ZnTeO₄ (P2/c), +1.2% biaxial strain in the (010) plane
functional: PBEsol
computed lowest direct bandgap: 0.945 eV

Mg2HgZn2Se5 (I-4m2), at 1.5 GPa
functional: HSE06
computed lowest direct bandgap: 1.988 eV

Zn₅S₄Te (I-4m2)
functional: r²SCAN
computed lowest direct bandgap: 1.693 eV

BaSi₂ (P4₃32), -1.2% biaxial strain in the (001) plane
functional: HSE06
computed lowest direct bandgap: 0.366 eV
strain energy: 2.480 meV atom⁻¹
mean biaxial stress (tension positive): -1.286 GPa
experiment: BaSi2 (Pnma): smallest direct gap 1.39 eV (film, 500 nm, 295 K, direct absorption edge from photocurrent spectrum)

Ba₄Mg₂Sb₃As (Cm)
functional: WC
computed lowest direct bandgap: 0.885 eV

HgZnSSe (P63mc)
functional: HSE06
computed lowest direct bandgap: 1.198 eV

chalcopyrite ZnGeAs₂
functional: evGW0@r²SCAN
computed lowest direct bandgap: 1.219 eV
experiment: band gap 1.15 eV (chalcopyrite, 300 K)

InGaBi2S2 (Cm), +1.12% shear strain between [001] and [010]
functional: HSE06+D3(BJ)
computed lowest direct bandgap: 0.758 eV
strain energy: 0.227 meV atom⁻¹
shear stress: 0.250 GPa